Simulation summary

[r2SCAN meta-GGA] cubic CrSeI (F-43m): theoretical energy band gap = 1.07 eV
[r2SCAN, averaged at 300 K] orthorhombic GaSi3P (Pmn21): average effective mass of holes = 0.43 m_e
[G0W0 from r2SCAN] monoclinic CsTaB2O6 (Cm), start: r²SCAN: minimum direct gap from r²SCAN-based G₀W₀ = 6.10 eV, G₀W₀/r²SCAN gap difference E_g(direct) − E_g(fundamental) = 0.41 eV
[r2SCAN meta-GGA] tetragonal Li5Cu5Zn6Ga4 (I-4): volumetric mass density = 6.57 g/cm³, decomposition energy (negative if stable) = 28 meV/atom, cohesive energy per atom = 2.59 eV per atom, DOS at the Fermi level = 0.21 per eV per atom
[r2SCAN meta-GGA] ZrNbP (Pnma): solar absorptance α_s (flat surface) = 44 %, LSPR quality factor −ε′/ε″ (λ = 450 nm) = 0.02, reflectance at 450 nm = 51 %, difference in %R between polarizations (λ = 450 nm) = 2 points
[r2SCAN+rVV10] Na2Tl2SiTe4 (C2/c): volumetric mass density = 5.65 g/cm³, cohesive energy per atom = 2.97 eV per atom
[r2SCAN meta-GGA] cubic LiCaAuPb (F-43m): net magnetic moment μ = 0.00 Bohr magnetons per atom
[HSE06 hybrid DFT] tetragonal PbAl2S4 (I422): theoretical energy band gap = 3.04 eV
[r2SCAN meta-GGA] scandium aluminate perovskite (Pnma), temperature: 300, grain: 20: r2SCAN-BTE phonon thermal conductivity at room temperature, maximised over all directions = 13.16 W/(m·K), direction-averaged phonon thermal conductivity of the isotopically pure crystal at room temperature from the Boltzmann transport equation with r2SCAN = 12.13 W/(m·K), 4ph scattering rate Γ_4ph normalised by the total rate for heat-carrying modes at room temperature (BTE with r2SCAN force constants) = 7 %, cutoff MFP giving half of the total lattice thermal conductivity at room temperature by the BTE with the r2SCAN meta-GGA = 43.4 nm
[r2SCAN meta-GGA] monoclinic tungsten diphosphide: formation enthalpy = -0.39 eV per atom
[r2SCAN meta-GGA] orthorhombic Mo2GaAlB2 (Amm2): net magnetic moment μ = 0.00 Bohr magnetons per atom
[HSE06 hybrid DFT] NaCuTe (P4/nmm): cell volume per atom = 23.0 Å3/atom [observed: volume = 22.73 Å³/atom (diffraction)]